Simulation summary

In experiments on ZrC (Fm-3m), the volume is 12.98 Å³/atom (298 K, diffraction). Calculations on rock-salt ZrC with r2SCAN yield a mean atomic volume of 13.1 Å³ per atom.
Calculations on BaSrHfTiO6 in Pmmm with r2SCAN (remark: doubtful: the cell and its end members may not have kept one structure) yield a mixing energy relative to BaSrTi2O6 and BaSrHf2O6 in the P4/mmm structure of 11.65 meV/atom.
Calculations on In4NAs2Sb in Pmm2 with r2SCAN yield a formation energy from the elements of -0.10 eV atom⁻¹.
With mBJ, we obtain for S on the F site (S(F)) in pyrite-type MgF2 (1 out of 16) a net spin magnetization integrated over the cell of 1 Bohr magnetons and a largest on-site spin moment of 0.714 Bohr magnetons.
With EAM (force field), we obtain for a Ta3MoCo2(1 1 0) slab in Fmm2 (film 4.2 angstroms in thickness) a γ_surf of 2.13 J m⁻².
Calculations on NbWS2Te2 in Cm with PET-OMAD-S (machine-learned potential) (remark: doubtful: it includes the strain energy of another functional's geometry) yield a formation energy from the elements of -0.63 eV atom⁻¹.
In experiments on LiBr (Fm-3m), the band gap is 7.6 eV (rock salt, mostly low-temperature values). Calculations on rock-salt LiBr in Fm-3m with HSE06@PBE yield a computed widest DOS gap near the Fermi level E_F of 6.288 eV and a computed HOMO-LUMO gap of 6.288 eV.
Calculations on a sheet of ReAg2Cl6 in R-3 (2 layers) with LDA yield an IP of 6.27 eV.
Calculations on Mg2SiGeO6 in Cm with PBEsol (remark: doubtful) yield a hole eff. mass (directional harmonic avg.) of 2.772 m₀.
With PBE, we obtain for NaLiTaNbO6 in R3 (remark: doubtful: it includes the strain energy of another functional's geometry) a formation energy from the elements of -2.59 eV atom⁻¹.
With LDA, we obtain for GeC2O6 in C222 a formation energy from the elements of -1.19 eV atom⁻¹.
With PBE+D3(BJ), we obtain for a two-dimensional (2D) nanosheet of gamma-InSe in R3m (3 ML) a m_e* of 0.14 m₀.
With SevenNet-l3i5 (machine-learned potential), we obtain for the (11-20) surface of BaSrNF in R3m (5.8 Å film) a γ_surf of 0.70 J m⁻².
With MACE-MPA-0 (machine-learned potential), we obtain for CoIr2Ni5Si8 in Pm a mean atomic volume of 12.7 Å³ per atom.
Calculations on ZrTiNb2N4 in C2/m with PBE yield a minimum atomic pair distance r_min of 2.142 Å.
Calculations on a neutral vacancy on the Li sublattice (V(Li)) (6-fold site) in Li3As in P6/mmm (supercell size: 32 atoms) with PBE0 yield a computed HOMO-LUMO gap of 0.000 eV.